Computed values

Li2CaO2 (P-3m1) by r2SCAN => net magnetization 0.00 μB per atom
LaPd2Au4 (I4/mmm) by r2SCAN => net magnetization 0.00 μB per atom
YPd2Si (Pnma) by r2SCAN => net magnetization 0.00 μB per atom
FeGe (C2/m) by r2SCAN => net magnetization 1.14 μB per atom; vs experimental value: FeGe (cubic B20, P213): saturation moment per atom = 0.5 μB
Pb3TiO5 (P1) by r2SCAN => net magnetization 0.00 μB per atom
Ho3Cu7Si4 (C2/m) by r2SCAN (remark: 4f moments left out) => net magnetization 0.00 μB per atom
Li3Ni2SbO6 (C2/m) by r²SCAN+U => net magnetization 0.00 μB per atom
normal spinel magnesium orthostannate by HSE06 => net magnetization 0.00 μB per atom
Li2FeGaO4 (P2/m) by r2SCAN => net magnetization 0.00 μB per atom
BaIn2Te2Se2 (F222) by r²SCAN+rVV10 => net magnetization 0.00 μB per atom
KMnO2 (C2/m) by r²SCAN+U => net magnetization 0.00 μB per atom
Ca2CuIn3 (P3m1) by r2SCAN => net magnetization 0.00 μB per atom
CuSe6Cl2 (P-1) by r2SCAN => net magnetization 0.00 μB per atom
CoSn2 (cobalt distannide) (I4/mcm) by r2SCAN => net magnetization 0.00 μB per atom
SrAl12 (I4/mmm) by r2SCAN => net magnetization 0.00 μB per atom
CdS2O6F2 (cadmium fluorosulfate) (R-3) by r²SCAN+rVV10 => net magnetization 0.00 μB per atom
Pb5Hf2Ti3O15 (Pmm2) by r2SCAN => net magnetization 0.00 μB per atom
La4Pd3Sn (Pmm2) by BEEF-vdW => net magnetization 0.00 μB per atom
CaAl2C2 (P-3m1) by r2SCAN => net magnetization 0.00 μB per atom
Sr5Al10Si14O48 (P1) by HSE06 => net magnetization 0.00 μB per atom
KSn3As3 (Pnma) by HSE06 => net magnetization 0.00 μB per atom
UPtGa5 (P4/mmm) by r2SCAN => net magnetization 0.00 μB per atom
V3AsTe3 (P6_3/m) by r2SCAN => net magnetization 0.00 μB per atom
Sr3ZnSe4 (P-43m) by r²SCAN+rVV10 => net magnetization 0.00 μB per atom
ZnNiSi2O6 (C2/c) by r²SCAN+U => net magnetization 0.00 μB per atom
YVO3 (Pnma) by r²SCANh (remark: the magnetic order is undecided) => net magnetization 0.40 μB per atom
FeGe2 (I4/mcm) by PBEsol => net magnetization 0.00 μB per atom
CePt3B (P4mm) by r2SCAN (remark: the magnetic order is undecided) => net magnetization 0.18 μB per atom
Cu8V7WO32 (P1) by r²SCAN+U+rVV10 (remark: the magnetic order is undecided) => net magnetization 0.02 μB per atom
KTe2F9 (P-1) by r²SCAN+rVV10 => net magnetization 0.00 μB per atom
U2Ge3Si3 (Pmmm) by r2SCAN => net magnetization 0.00 μB per atom
KBa16Cu15O24 (Cm) by r²SCANh => net magnetization 0.00 μB per atom